AM05 gives inverse spinel magnesium ferrite (Imma) a bulk modulus of 158 GPa. In the lab, MgFe2O4 (spinel, Fd-3m) shows a bulk modulus of 170.5 GPa (300 K, powder XRD equation of state).

r2SCAN+D3 predicts that LiMgVO4 (Cmcm) has an ε_∞ of 3.43.

PBE+D3 gives L12 ScPt3 (Pm-3m) a ΔH_f of -1.08 eV atom⁻¹. As measured, ScPt3 (Pm-3m) has a formation enthalpy of -380 kJ/mol.

revPBE+D3 gives rock-salt barium monoselenide a G (polycrystalline average) of 21.9 GPa, an E (polycrystalline average) of 55.1 GPa, a Poisson's ratio of a randomly oriented polycrystal of 0.258, an elastic constant C11 of 92.6 GPa, an elastic constant C12 of 10.7 GPa and an elastic constant C13 of 10.7 GPa.

r2SCAN+D3 gives caesium (Cs) (Im-3m) a cell volume per atom of 119.8 A^3/atom. Experimentally, it has a volume of 110.45 Å³/atom (5 K, diffraction).

r2SCAN+U predicts that Pb2(VO)3(SeO3)5 (Pnma) has a cell volume per atom of 14.8 A^3/atom. In the lab, Pb2(VO)3(SeO3)5 (Pnma) shows a volume of 14.74 Å³/atom (293 K, diffraction).

r2SCAN+D4 predicts that zircon-type holmium vanadate has a ΔH_f of -3.36 eV atom⁻¹.

r2SCAN+D4 predicts that BaCoF4 (Cmc2_1) (remark: in its own antiferromagnetic order) has a magnetization M of 0.00 μ_B/atom.

PBE0 predicts that GdPt (Pnma) has a cell volume per atom of 22.8 A^3/atom. Measurements on it find a volume of 22.25 Å³/atom (diffraction).

revPBE+D3 gives magnetite (Fe3O4) (Fd-3m) (remark: D3 may have made this false) a lattice parameter a of 8.358 Å. Experimentally, it has a = 8.397 Å (inverse spinel, X-ray diffraction).

vdW-DF-cx predicts that ilmenite nickel titanium oxide (R-3) (remark: in its own antiferromagnetic order) has a magnetization M of 0.00 μ_B/atom. Measurements on NiTiO3 (R-3) find a saturation moment per atom of 0.446 μB (in a saturating field, 1.5 K, pulsed-field magnetisation).

DD-RSH-CAM gives B3 beryllium sulphide (geometry: r2SCAN) a calculated bandgap of 4.70 eV. As measured, BeS (F-43m) has a band gap of 5.5 eV.